With SCAN+rVV10, we obtain for MgCdV2O7 (C2) a ΔHf of -2.55 eV/atom.
With r2SCAN meta-GGA, we obtain for Ca2CdO3 (Immm) a lattice constant a of 3.244 angstrom, a unit cell dimension b of 4.079 angstrom, a lattice parameter c of 12.99 angstrom, a density of 4.647 g cm⁻³ and an avg. NN distance rNN of 2.161 angstrom.
With AM05, we obtain for BaCu2P4 (Fddd) (remark: doubtful: it includes the strain energy of another functional's geometry) a ΔHf of -0.28 eV/atom.
Calculations on Sc4IrAu (P4/mmm) with PET-OMat-S (machine-learned potential) (remark: without LO-TO splitting) yield a highest Γ-point phonon frequency of 261 1/cm.
Calculations on CsRbAuF6 (Cm) with DFT (PBEsol) yield a ΔHf of -1.87 eV/atom.
With r2SCAN meta-GGA, we obtain for ordered Hg0.4Zn0.6S0.4Te0.6 (R3m) a ΔHf of -0.46 eV/atom.
With DFT (PBEsol), we obtain for Ba2SrO3 (Cmcm) (under 4.5 GPa pressure) a lowest optical phonon frequency at Γ (imaginary shown as negative) of 96.45 1/cm, a mean electronic dielectric constant ε∞ of 4.588 and a zero-frequency electronic refractive index (directional average) of 2.142.
With LDA (VWN), we obtain for NiPtCuAl (Pmmm) (lattice parameters set to AgPtCuAl values) a magnetic moment per atom of 0.00 Bohr magnetons per atom.
With r2SCAN+SOC, we obtain for Ag3Cu (I4/mmm) a DOS within ~0.2 eV of EF of 0.269 states/eV per atom and an avg. Fermi velocity vF of 13.20 10⁵ m/s.
Calculations on ordered Ti3In0.5Ga0.5 (P-6m2) with HSE06 hybrid DFT yield a DOS within ~0.2 eV of EF of 0.373 states/eV per atom.
Calculations on MnFe2Ni (I4/mmm) (+2% (001) biaxial strain) with MEAM (force field) yield an energy relative to the unstrained structure of 3.041 meV atom⁻¹ and an avg. in-plane stress (+ = tension) of 1.786 GPa.
With DFT (PBEsol), we obtain for AlTaO4 (Cmmm) (remark: without LO-TO splitting) a highest Γ-point phonon frequency of 838 1/cm.
In experiments on CuC2NH2Br (P-1), a = 3.901, b = 6.928, c = 7.731 Å (120 K, X-ray diffraction, on the paper's own axes). Calculations on CuC2NH2Br (P-1) (+1.2% (010) biaxial strain) with r2SCAN+D3(BJ) yield a lattice constant a of 3.832 angstrom, a unit cell dimension b of 6.785 angstrom, a lattice parameter c of 7.826 angstrom, a density of 3.256 g cm⁻³, an avg. NN distance rNN of 1.446 angstrom and a shortest H–X distance (X in the first shell) of 1.082 angstrom.
With r2SCAN meta-GGA, we obtain for Ga6N5As (P31m) an average electron effective mass of 0.15 m₀.
With r2SCAN meta-GGA, we obtain for CrIn2SbO8 (Cmmm) (on the lattice of MoIn2SbO8) a magnetic moment per atom of 0.08 Bohr magnetons per atom.
With PET-MAD-S 1.6 (machine-learned potential), we obtain for ZrIrP (P-62m) (remark: without LO-TO splitting) a highest Γ-point phonon frequency of 359 1/cm.